According to PET-OMAD-S (machine-learned potential), NiAs-type MgTe (space group P63/mmc) (+1.5% biaxial strain in the (0001) plane) has a volume of 26.2 Å³ per atom. Measurements on unstrained MgTe (P63mc) find a volume of 33.00 Å³/atom (diffraction). According to PET-OMat-S (machine-learned potential), Ni4Pt3Mn (space group P4/mmm, no. 123) ((001) in-plane biaxial strain of +1%) (remark: not the ground state) has a volume of 13.1 Å³ per atom. At the r2SCAN level, ZrVFe2Ir2Ga2 (space group P-4m2) shows a volume of 14.0 Å³ per atom. At the HSE06+D3 level, TiW2S5Te (space group Cm, no. 8) ((001) in-plane biaxial strain of +0.5%) shows a volume of 19.9 Å³ per atom.